Calculated properties

When the (110) surface of α-InCuSe2 (6.1 Å film) is calculated with PBE, the electron affinity is 4.20 eV. Experimentally, InCuSe2 (I-42d) has an electron affinity of 4.58 eV.
We ran PBEsol on the hafnium zirconium vanadium sulfide HfZrV2S8 in P1, No. 1 and found that its magnetic moment is 0.17 μB per atom.
When the (11-20) surface of ferroelectric NbLiO3 in R3c, No. 161 (10.4 Å film) is calculated with HSE06@PBE, the calculated smallest direct gap is 5.036 eV. In experiments on bulk NbLiO3 (R3c), the smallest direct gap is 4.12 eV (optical absorption).
We ran r²SCAN on Al substituting for Si (site 2 of 2) in GeSi3O8 in Cmmm (1 in 6) and found that its substitution energy is 0.90 eV.
When Co4Al3Ga in Im-3m is calculated with PET-OMat-S (machine-learned potential), the shear modulus (Hill average) is 90.58 GPa, the Young's modulus (Hill average) is 231.7 GPa, the highest zone-centre vibration of the computed cell is 374.9 cm⁻¹, the energy of mixing from CoGa and CoAl in the Pm-3m structure is -0.389 meV/atom, the Poisson's ratio (Hill average) is 0.279 and the longitudinal speed of sound in a polycrystal is 6.559 km/s.
We ran r²SCAN on the titanium aluminum nitride Ti3AlN4 in P-43m, No. 215 (remark: doubtful: it includes the strain energy of another functional's geometry) and found that its formation energy is -1.52 eV per atom.
When the (11-20) surface of InAlS3 in R3c (6.3 Å film) is calculated with PBEsol, the electron affinity is 4.88 eV.
We ran PW91 on MgCu2-type Al2Sr and found that its density of states within about 0.4 eV of the Fermi level is 0.502 states/eV per atom.